Computed values

Experiment gives SrTiO3 (Pm-3m) an electron mass of 1.5 mₑ (a cyclotron mass, at a low temperature, by quantum oscillations, on electron-doped single crystals).
Task: estimate the r2SCAN+rVV10 result for cubic perovskite strontium titanate (-2% uniaxial strain along [110]).
Answer: electron band mass 0.58 m_0

Task: estimate the PBE+SOC result for In₂GaP₃ [Imm2].
Answer: electron band mass 0.08 m_0

Task: estimate the DFT (r2SCAN) result for TaNbAs₂O₁₀ [Pm] (on the lattice of TaNbV2O10).
Answer: electron band mass 0.44 m_0

Q: What does DFT (LDA) give for CuAlF2Cl2 [P4mm]?
A: The electron band mass is 0.29 m_0.

Q: What does DFT (r2SCAN) give for ZrHfO₄ [P4/mmm] (on the lattice of ZrTiO4)?
A: The electron band mass is 0.82 m_0.

Q: What does DFT (LDA) give for SnSi₅ [I-4m2] (remark: doubtful: the gap is so narrow that the bands may be inverted)?
A: The electron band mass is 0.27 m_0.

Task: estimate the DFT-PBEsol result for Cs₂YAgCl₆ [Fm-3m] (+2% biaxial strain in the (001) plane).
Answer: electron band mass 0.37 m_0

Q: What does DFT-PBEsol give for LaSiGeTaO₈ [I-4m2] (+1.5% biaxial strain in the (100) plane, other dimensions held) (remark: doubtful)?
A: The electron band mass is 2.07 m_0.